When orthorhombic Br3RbSr (Pnma, orthorhombic) is calculated with DFT-PBE, the E_f is -2.01 eV per atom.
We ran r²SCAN+rVV10 on monoclinic InLiSe6Si2 (Cc, monoclinic) and found that its E_f is -0.70 eV per atom.
We ran DFT-r2SCAN on hexagonal CsCH3 (P6_3mc, hexagonal) and found that its E_f is -0.17 eV per atom.
When CrCoB (Fmmm) is calculated with DFT-PBE, the E_f is -0.28 eV per atom.
When monoclinic F5MnMo (C2/c, monoclinic) is calculated with r²SCAN+U, the E_f is -2.75 eV per atom.
We ran DFT-r2SCAN on trigonal Ba2Ir2Na2O9 (P-3m1, trigonal) and found that its E_f is -1.70 eV per atom.
As measured, CrS (phase not stated) has a formation enthalpy of -155.7 kJ/mol (298 K). We ran DFT-r2SCAN on tetragonal CrS (P4_2/mmc, tetragonal) and found that its E_f is -0.79 eV per atom.
We ran DFT-r2SCAN on orthorhombic Ga2K (Imma, orthorhombic) and found that its E_f is -0.13 eV per atom.
We ran r²SCAN+U on CaMn3V4O12 (C2/m) and found that its E_f is -2.48 eV per atom.
We ran DFT-r2SCAN on tetragonal C2Ni6V3 (I4/mmm, tetragonal) and found that its E_f is -0.19 eV per atom.
As measured, AgO (P21/c) has a formation enthalpy of -12 kJ/mol (at 298 K). When AgO (C2/m) is calculated with DFT-PBE, the E_f is -0.05 eV per atom.
We ran r²SCAN+rVV10 on Ni(NH3)2Cl2 (C2/m) and found that its E_f is -0.68 eV per atom.
We ran DFT-HSE06 on orthorhombic CoK3O4 (Pmma, orthorhombic) and found that its E_f is -1.10 eV per atom.
We ran DFT-r2SCAN on K4MgZnSi2 (C2/m) and found that its E_f is -0.06 eV per atom.
When BeB7 (Ima2) is calculated with r²SCAN+rVV10, the E_f is -0.07 eV per atom.
When cubic BeNi (Fd-3m, cubic) is calculated with DFT-r2SCAN, the E_f is -0.19 eV per atom.